hexagonal CsTi3Bi5 in P6/mmm
functional: r2SCAN+rVV10
heat of formation: -0.39 eV per atom

chalcopyrite-type zinc germanium diphosphide
functional: PBE
remark: the highest of several in any direction
zone-centre longitudinal optic mode frequency: 380 cm^-1

tetragonal potassium azide
functional: HSE06+D3
computed smallest direct band-gap energy Eg,dir: 5.61 eV

Heusler Ni2HfAl in Fm-3m
functional: LDA
magnetization M: 0.00 μB per atom

cubic aluminium antimonide
functional: OFR2
B0: 56 GPa
experiment: bulk modulus = 57 GPa (zincblende, EDXD)

LuNi2B2C in I4/mmm
functional: HSE06
volume per atom: 10.4 Å³ per atom

rhombohedral beryllium orthosilicate (Be2SiO4) in R-3
functional: PBE+D3
remark: of the electrons alone, at long wavelengths
real part of the refractive index: 1.70
optical anisotropy Δn: 0.0158
experiment: refractive index = 1.654 (phenacite, at 589 nm, single listed index), size of the birefringence = 0.016 (phenakite, single crystal, at 589 nm)

CaTi2O4-type magnesium chromite
functional: r2SCAN
B0: 205 GPa
experiment: bulk modulus = 185.4 GPa (with its pressure derivative fixed at 4, by x-ray diffraction under pressure)

AgCd2GaS4 in Pmn21
functional: rVV10
volume per atom: 24.2 Å³ per atom
experiment: volume = 23.30 Å³/atom (293 K, diffraction)

C15 NbCr2
functional: LDA
volume per atom: 13.2 Å³ per atom
experiment: volume = 14.13 Å³/atom (diffraction)

sylvite (muriate of potash)
functional: RPBE
elastic constant C33: 26.4 GPa
elastic constant C44: 6.6 GPa
elastic constant C66: 6.6 GPa
experiment: C44 = 6.25 GPa (rocksalt)

α-magnesium dihydride in P42/mnm
functional: BEEF-vdW
cell length a: 4.546 angstrom
unit cell dimension c: 3.020 angstrom
experiment: a = 4.518, c = 3.021 Å (rutile, powder, synchrotron XRD)

cubic sodium bromate (NaBrO3) in P213
functional: rev-vdW-DF2
heat of formation: -0.65 eV per atom
experiment: formation enthalpy = -334.1 kJ/mol (298.15 K, National Bureau of Standards evaluation of thermochemical measurements)

RbFeMo2O8 in P-3m1
functional: vdW-DF-cx
spin magnetic moment of Fe: 3.76 μB
experiment: RbFeMo2O8 (P-3): ordered moment = 3.9 μB (for Fe, 2 K, neutron diffraction)

vanadium aluminium carbide MAX phase in P63/mmc
functional: PBE+D3
cell length a: 2.868 angstrom
unit cell dimension c: 12.984 angstrom
experiment: a = 2.91, c = 13.14 Å (powder, XRD)

orthorhombic lithium gallium disulfide (LiGaS2) in Pna21
functional: BEEF-vdW
volume per atom: 20.6 Å³ per atom
experiment: volume = 19.90 Å³/atom (diffraction)

alpha-disodium molybdate
functional: BLYP
computed band gap Eg: 4.24 eV
experiment: optical gap = 4.57 eV (absorption edge from [F(R)hv]^2 plot, UV-Vis diffuse reflectance)

alpha-GeTe in R3m
functional: revTPSS
cell length a: 4.177 angstrom
unit cell dimension c: 10.654 angstrom
experiment: a = 4.16, c = 10.677 Å (powder XRD)

palmierite-type barium orthovanadate
functional: r2SCAN0
cell length a: 5.767 angstrom
unit cell dimension c: 21.227 angstrom
experiment: a = 5.773, c = 21.339 Å (diffraction)

spinel cadmium iron oxide in Fd-3m
functional: revPBE
remark: in its own antiferromagnetic order
magnetization M: 0.00 μB per atom

cubic trihafnium tetranitride in I-43d
functional: PBE0
volume per atom: 10.7 Å³ per atom
experiment: volume = 10.75 Å³/atom (diffraction)

Pt in Fm-3m
functional: HSEsol
magnetization M: 0.53 μB per atom

NbBr5 in P-1
functional: r2SCAN
crystal cohesive energy: 3.21 eV per atom

tetragonal ferrous telluride in P4/nmm
functional: rev-vdW-DF2
cell length a: 3.618 angstrom
unit cell dimension c: 6.479 angstrom
experiment: a = 3.82, c = 6.28 Å (tetragonal PbO-type, 300 K, powder XRD)

rocksalt zirconium(III) nitride in Fm-3m
functional: BEEF-vdW
volume per atom: 12.2 Å³ per atom
experiment: volume = 11.99 Å³/atom (diffraction)

trirutile magnesium ditantalate
functional: revPBE+D3
volume per atom: 11.5 Å³ per atom
experiment: volume = 11.38 Å³/atom (diffraction)

β-Bi2Mo2O9
functional: PBEsol
electronic dielectric constant: 5.52

monoclinic Ga4SnS7 in Pc
functional: HSE06
computed smallest direct band-gap energy Eg,dir: 3.38 eV
experiment: band gap = 3.1 eV (monoclinic)

LuAg2 in I4/mmm
functional: PBE
cell length a: 3.676 angstrom
unit cell dimension c: 9.203 angstrom
experiment: a = 3.628, c = 9.113 Å (MoSi2 type)

Al2W3O12 in Pbcn
functional: optB88-vdW
cell length a: 12.609 angstrom
unit cell dimension b: 9.124 angstrom
unit cell dimension c: 9.198 angstrom

ZrS3 in P21/m
functional: HSEsol
remark: without LO-TO splitting
ω_max(Γ): 557 cm^-1
experiment: highest zone-centre phonon = 529 cm⁻¹ (298 K, Ag mode, Raman)

cubic gold (Au) in Fm-3m
functional: AM05
B0: 172 GPa
experiment: bulk modulus = 180 GPa (fcc)